Simulation summary

Within r2SCAN+D3(BJ), rhombohedral In4 S1 Se1 Te2 in R3m (+2.25% (0001) biaxial strain) is found to have an E(ε) − E(0) of 6.781 meV per atom and a mean in-plane normal stress in the tension-positive convention of 1.468 GPa.
Within DFT-PBEsol, FeIr4 in C2/m is found to have a mean atomic volume of 13.5 Å³ per atom.
Within PBEsol+SOC, MnIr2Si in Fm-3m is found to have a density of states N(E) averaged over approximately E$_F$ ± 0.2 eV of 0.614 states/eV per atom, a max. atomic spin moment m$_s$ of 3.569 μB, a max. abs. orbital moment on a single atom of 0.057 μB and a Fermi velocity averaged over the Fermi surface of 2.365 10⁵ m/s.
monoclinic Ba1 Mg2 O7 Si2 in C2/c (+3% (001) biaxial strain) was studied in DFT-PBEsol, where its mean atomic volume equals 13.6 Å³ per atom. As measured, unstrained Ba1 Mg2 O7 Si2 (C2/c) has a volume of 13.19 Å³/atom (diffraction).
TiW2Re4 in I4mm was studied in PET-MAD-S 1.6 (machine-learned potential), where its formation energy equals -0.06 eV/atom.
Mg2Pb3S3Se2 in Imm2 (at 8 GPa) was studied in MACE-MPA-0 (machine-learned potential), where its mean atomic volume equals 22.0 Å³ per atom.
NbSn2Se6 in C2/m (at 1 GPa) was studied in optB88-vdW, where its density of states N(E) averaged over approximately E$_F$ ± 0.2 eV equals 0.255 states/eV per atom.
Sr2SI2 in R-3m was studied in rVV10, where its calculated electronic band gap equals 2.78 eV.
Within MACE-MPA-0 (machine-learned potential), Ti2MoNi in P4/mmm is found to have a formation energy of -0.28 eV/atom.
TaW2Ti4V2 in C2/m was studied in DFT-HSE06, where its calculated electronic band gap equals 0.00 eV.
rhombohedral Lu3 O1 Rh1 in R-3c was studied in DFT-PBEsol, where its density of states N(E) averaged over approximately E$_F$ ± 0.2 eV equals 0.862 states/eV per atom.
L12 TiCo3 in Pm-3m (+3% biaxial strain in the (110) plane) was studied in WC, where its calculated electronic band gap equals 0.00 eV.
Fe4IrPd3 in P4/mmm was studied in PET-OMat-S (machine-learned potential), where its mean atomic volume equals 13.6 Å³ per atom.
HfZr4In in Cmmm was studied in r2SCAN+SOC, where its mean atomic volume equals 22.6 Å³ per atom.
Within rMS-RPBEl, orthorhombic Ge1 Mo1 in Pnma is found to have a density of states N(E) averaged over approximately E$_F$ ± 0.2 eV of 0.307 states/eV per atom.
Within r2SCAN+SOC, monoclinic Re2 S2 Se1 Te1 in Pm is found to have a density of states N(E) averaged over approximately E$_F$ ± 0.2 eV of 0.303 states/eV per atom.
cubic Ca8 Co1 in Fm-3m ([110] axis strained uniaxially by -0.75%) was studied in DFT-PBEsol (remark: doubtful), where its density of states N(E) averaged over approximately E$_F$ ± 0.2 eV equals 0.779 states/eV per atom.
Within DFT-HSE06, monoclinic Al2 Ti2 W1 in C2/m (-2.4% (001) biaxial strain) is found to have a calculated electronic band gap of 0.00 eV.
Within PET-MAD-S 1.6 (machine-learned potential), hexagonal C2 S1 Sn1 Ta4 in P-6m2 is found to have a mean atomic volume of 14.7 Å³ per atom.
Within DFT-HSE06, tetragonal yttrium dicarbide in I4/mmm ([110] axis strained uniaxially by +1%) is found to have a mean atomic volume of 13.9 Å³ per atom. As measured, unstrained YC2 (I4/mmm) has a volume of 13.95 Å³/atom (diffraction).
Within r2SCAN+D3(BJ), C10H10Cl4N2Pt in C2/m (at 6 GPa) (remark: without LO-TO splitting) is found to have a highest-frequency Γ mode without LO–TO splitting of 3286 cm-1.
Within DFT-PBEsol, orthorhombic Ir1 O8 Ti2 W1 in Cmm2 (external pressure of 20 GPa) is found to have a density of states N(E) averaged over approximately E$_F$ ± 0.4 eV of 0.178 states/eV per atom.
Within rVV10, monoclinic C$_{16}$H$_6$S$_6$ in C2/c (external pressure of 1.5 GPa) is found to have a mean atomic volume of 11.7 Å³ per atom. As measured, C16H6S6 (C2/c) at ambient pressure has a volume of 12.73 Å³/atom (160 K, diffraction).
Within MACE-MPA-0 (machine-learned potential), trigonal Co4 Cu1 In3 in P3m1 is found to have a Hill-averaged shear modulus G$_H$ of 26.53 GPa, a Young's modulus (Voigt–Reuss–Hill average) of 72.75 GPa, a stiffness matrix element C11 of 105.3 GPa, a stiffness matrix element C12 of 80.32 GPa, a stiffness matrix element C13 of 82.65 GPa and a stiffness matrix element C33 of 168.5 GPa.